When a sheet of 1T-HfS2 (P-3m1) (3 layers) is calculated with MS2, the VBM depth below vacuum is 6.60 eV. When zinc-blende GeSi(110) (4.0-Å-thick slab passivated with hydrogen) is calculated with PBE, the electron affinity (EA) is 2.88 eV. We ran PET-OMAD-S (machine-learned potential) on GePd4Si3 (Pm, No. 6) and found that its E_form is -0.59 eV atom⁻¹. We ran r2SCAN on C5W6(110) (C2/m, No. 12) (13.1 Å thick layer) and found that its work function Φ is 4.22 eV. When AlGaPSb(11-20) (R3m, No. 160) (4.1 Å thick layer) is calculated with PBE0@PBE, the calculated direct band gap is 3.023 eV. When LaThIr6B4 (P6/mmm) is calculated with r2SCAN (remark: doubtful), the formation energy referenced to the P6/mmm phases of ThIr3B2 and LaIr3B2 is -3.346 meV/atom. When zinc-blende boron monophosphide is calculated with HSE06@PBE, the calculated bandgap energy is 1.96 eV. Measurements on it find a band gap of 2.2 eV (powder, optical spectroscopy). We ran r2SCAN on Ag4BiLi8Sb3 (P-43m, No. 215) and found that its E_form is -0.48 eV atom⁻¹. We ran LDA on an ultrathin sheet of titanium disulphide (P-3m1, No. 164) (1 monolayer) (remark: doubtful: it includes the strain energy of another functional's geometry) and found that its E_form is -1.39 eV atom⁻¹. We ran HSEsol on a substitutional F impurity at the O site (F_O) (next to 3 Mg and 3 Zn) in Mg3O4Zn (R-3m, No. 166) (substituted fraction x = 1/16) and found that its calculated maximum bandgap in the neighbourhood of the Fermi energy is 3.811 eV and its calculated gap between the highest occupied and lowest unoccupied levels is 0.000 eV. When a neutral monovacancy (V_C) (site 1 of 2) in graphite (carbon) (P63/mmc, No. 194) (48-atom supercell, elemental reference states) is calculated with CHGNet 0.3.0 (machine-learned potential) (remark: doubtful: it includes the strain energy of another functional's geometry), the ΔEf is 6.34 eV. We ran PBEsol on the neutral C vacancy (V_C) in C3NZr4 (Pm-3m, No. 221) (supercell size: 32 atoms) and found that its density of states N(E) averaged over approximately EF ± 0.4 eV is 0.234 states/eV per atom. We ran HSE06@PBE on a sheet of SnSO4 (Pnma) (1 layer) and found that its calculated bandgap energy is 5.61 eV. We ran r2SCAN on Al2CHf6N (C2/m, No. 12) and found that its E_form is -0.91 eV atom⁻¹. When AsBa3O14PTeZn3 (P3, No. 143) is calculated with MACE-MPA-0 (machine-learned potential), the polycrystalline shear wave velocity is 2.488 km/s and the θD from elastic constants is 333.6 K. When AgAu2Mg3Y3 (Amm2, No. 38) is calculated with PBEsol, the E_form is -0.34 eV atom⁻¹. When MoN2W(11-20) (P3m1, No. 156) (8.7 Å thick layer) is calculated with PBEsol, the work function Φ is 4.24 eV. When C2Hf3N4Zr3 (Pm, No. 6) is calculated with revTPSS, the density of states N(E) averaged over approximately EF ± 0.4 eV is 0.269 states/eV per atom. We ran PBEsol on CsNa3O2(100) (C2/m, No. 12) (20.1 Å thick layer) and found that its surface energy is 0.24 J/m^2. We ran PBEsol on GaInO3 (Cm, No. 8) and found that its mean Ga–neighbor distance (4 nearest neighbors) is 1.939 Å. We ran PBEsol on a neutral Al-on-Sc antisite defect (Al_Sc) in Al3O6Sc (P-3m1, No. 164) (40-atom supercell, elemental reference states) and found that its ΔEf is 1.42 eV. We ran r2SCAN on the neutral Si vacancy (V_Si) in fluorite-type cobalt disilicide (Fm-3m, No. 225) (48-atom supercell, Si-rich conditions) and found that its ΔEf is 2.50 eV. We ran r2SCAN on the (11-20) surface of Nb4C3 (R-3m) (7.8 Å film) and found that its density of states N(E) averaged over approximately EF ± 0.2 eV is 0.525 states/eV per atom. We ran PBEsol on the (010) surface of CdMnZnTe3 (Imm2) (6.6 Å film) and found that its VBM depth below vacuum is 4.62 eV.